| compound | symmetry | system | functional | cell volume per atom [A^3/atom] | expt. |
|---|---|---|---|---|---|
| MnCo | Pm-3m | - | PET-OMat-S (machine-learned potential) | 11.6 | - |
| Mn3NiN | P4/mmm | - | PET-OMat-S (machine-learned potential) | 11.1 | Mn3NiN (Pm-3m): volume = 11.74 Å³/atom (diffraction) |
| Li2PdIn | F-43m | - | r²SCAN+rVV10 | 15.9 | - |
| MnP-type platinum silicide | - | under uniaxial strain of +2% in the [001] direction | PET-OMat-S (machine-learned potential) | 15.4 | unstrained PtSi (Pnma): volume = 14.95 Å³/atom (diffraction) |
| cubic Ag2O | Pn-3m | - | revPBE+D3(BJ) | 18.0 | volume = 17.50 Å³/atom (diffraction) |
| Pb3Zr2O7 | I4/mmm | - | GGA-PBEsol | 15.1 | - |
| PbFCl-type SrFCl | - | - | PET-MAD-S 1.6+D3(BJ) (machine-learned potential) | 19.6 | volume = 19.74 Å³/atom (diffraction) |
| YNbO4 | P-4m2 | - | r²SCAN | 11.5 | YNbO4 (C2/c): volume = 12.22 Å³/atom (diffraction) |
| Ta5Ti2Ru7 | P4/mmm | (001)-plane biaxial strain: +1.5% | GGA-PBEsol | 15.2 | - |
| beta-tin nitride | P63/m | - | GGA-PBEsol | 16.9 | - |
| CsGe | Cmcm | - | GGA-PBE | 41.7 | CsGe (P-43n): volume = 39.77 Å³/atom (296 K, diffraction) |
| SiGa | I-4m2 | - | GGA-PBEsol | 16.5 | - |
| BaMgCd4Sb4 | P2/m | - | PET-OMat-S (machine-learned potential) | 30.6 | - |
| Ca3WO6 | R-3 | - | GGA-PBEsol | 13.7 | Ca3WO6 (P21/c): volume = 12.91 Å³/atom (diffraction) |
| hcp lithium | P63/mmc | under uniaxial strain of -1% in the [11-20] direction | GGA-PBE | 20.1 | unstrained Li (P63/mmc): volume = 21.34 Å³/atom (78 K, diffraction) |
| Mg3SeTe2 | C2/m | - | LDA | 24.0 | - |